Formula & Symmetry & System & observed & Functional & Remark & Result \\
\hline
Ta3CP & P63mc & - & - & r²SCAN & - & volume 15 Å³ per atom \\
rhombohedral PbLi$_4$ & R$\bar{3}$m & - & - & r²SCAN & - & volume 19 Å³ per atom \\
tetragonal MgNaKH$_4$ & I4mm & - & - & HSE06 & - & computed least direct gap 4.69 eV; density 1.52 g/cm³; energy above competing phases 35 meV/atom \\
orthorhombic TiCs$_2$S$_4$ & C222$_1$ & - & - & r2SCAN+rVV10 & - & net magnetic moment 0.0 μB per atom \\
rhombohedral Ac$_2$Pm$_2$AsS$_2$F$_2$ & R$\bar{3}$m & - & - & r2SCAN+rVV10 & - & density 7.25 g/cm³; states at Fermi level 0.338 per eV per atom \\
hexagonal La$_4$CaSi$_3$O$_{13}$ & P6$_3$ & - & - & r²SCAN & - & electronic permittivity by r2SCAN 3.54 \\
LiPtGe & P4/nmm & - & - & r²SCAN & - & volume 17 Å³ per atom \\
ZnGaAl6 & Fm-3m & - & - & r²SCAN & - & volume 16 Å³ per atom \\
CsIO3 & R3m & - & band gap = 4.2 eV (powder) & evGW0 from PBE & - & least direct gap by evGW0 5.27 eV \\
triclinic H$_4$POCl & P1 & - & - & r2SCAN+D4 & - & formation energy -0.6 eV per atom \\
rhombohedral Pa$_2$O$_5$ & R$\bar{3}$m & - & Pa2O5 (cubic fluorite-related, Fm-3m): density = 11.14 g/cm³ & r²SCAN & - & density 11.27 g/cm³; cohesive energy 7.47 eV/atom \\
YTh2SiN5 & Pna21 & - & - & G0W0 with the Bethe-Salpeter equation (from r2SCAN) & - & computed optical gap by G0W0 and the Bethe-Salpeter equation 2.82 eV; energy of the lowest direct exciton by G0W0 and the Bethe-Salpeter equation 2.83 eV; computed binding energy of the exciton that the optical gap counts 0.16 eV \\
triclinic BeCuCs$_2$F$_6$ & P$\bar{1}$ & - & - & r²SCAN & - & computed band gap 1.6 eV \\
tetragonal Eu$_2$Sr$_2$P$_2$O & I4/mmm & - & - & r2SCAN+U & - & energy of the trivalent state above the divalent one 1.15 eV per ion; shrinkage in volume from the divalent to the trivalent state 5.6 % \\
tetragonal Ga$_5$Fe$_{11}$Mn$_4$ & I4/m & - & - & r²SCAN & - & computed band gap 0.0 eV \\
rhombohedral Al$_3$Fe$_3$YLu$_2$ & R$\bar{3}$m & - & - & PBEsol & - & volume 17 Å³ per atom \\
KNiTe & P4/nmm & - & - & r2SCAN+rVV10 & the magnetic order is undecided & net magnetic moment 0.3 μB per atom \\
rhombohedral ScRbO$_2$ & R$\bar{3}$m & - & ScRbO2 (P63/mmc): volume = 14.63 Å³/atom (diffraction) & HSE06 & - & volume 15 Å³ per atom \\
hexagonal CuCa$_3$Si$_5$ & P$\bar{6}$2m & - & - & r²SCAN & - & volume 20 Å³ per atom \\
orthorhombic RhFeMnCl$_6$ & P2$_1$2$_1$2 & - & - & r2SCAN+rVV10 & - & computed band gap 0.3 eV \\
triclinic SrPb$_2$PF$_{11}$ & P1 & - & - & r2SCAN+rVV10 & - & density 5.22 g/cm³; energy above competing phases 52 meV/atom; cohesive energy 4.45 eV/atom \\
hexagonal WTa$_2$C$_3$ & P6$_3$/mmc & spin polarization neglected & - & r²SCAN & - & density 14.89 g/cm³; cohesive energy 8.20 eV/atom; states at Fermi level 0.23 per eV per atom \\
trigonal Al$_2$CuNi$_2$Co & P$\bar{3}$m1 & - & - & r²SCAN & - & density 7.10 g/cm³; energy above competing phases 39 meV/atom; cohesive energy 4.60 eV/atom; states at Fermi level 0.33 per eV per atom \\
cubic AgPtPdMg & F$\bar{4}$3m & - & - & r²SCAN & - & bulk modulus 138 GPa \\
orthorhombic ZrSrSe$_3$ & Pnma & compare: elements & - & PBE & - & volume in PBE 26.40 Å³ per atom; formation energy in PBE -1.617 eV per atom \\
FeU4Si3 & I4/mcm, tetragonal & temperature: 1600 & - & PET-OMat & - & difference between the largest and the smallest expansion along the cell's axes, from 300 K to 1600 K, in dynamics under a universal potential 5.0 10⁻⁶/K \\
rhombohedral Mo$_3$SbS$_3$ & R$\bar{3}$ & - & - & r2SCAN+rVV10 & - & density 6.30 g/cm³; energy above competing phases 160 meV/atom; cohesive energy 4.79 eV/atom \\
Co2F7 & P1 & - & - & r²SCAN & - & volume 12 Å³ per atom \\
triclinic TiLi$_2$SiO$_5$ & P$\bar{1}$ & - & - & r²SCAN & - & computed band gap 3.7 eV \\
monoclinic TiAg$_2$BaSe$_4$ & P2/c & - & - & PBEsol & - & computed least direct gap 1.21 eV \\
OsNiNa2O6 & P21/c, monoclinic & - & - & PBE+U & - & net magnetic moment 0.0 μB per atom \\
OsAl2 & I4/mmm & - & - & HSE06 & - & computed least direct gap 2.08 eV \\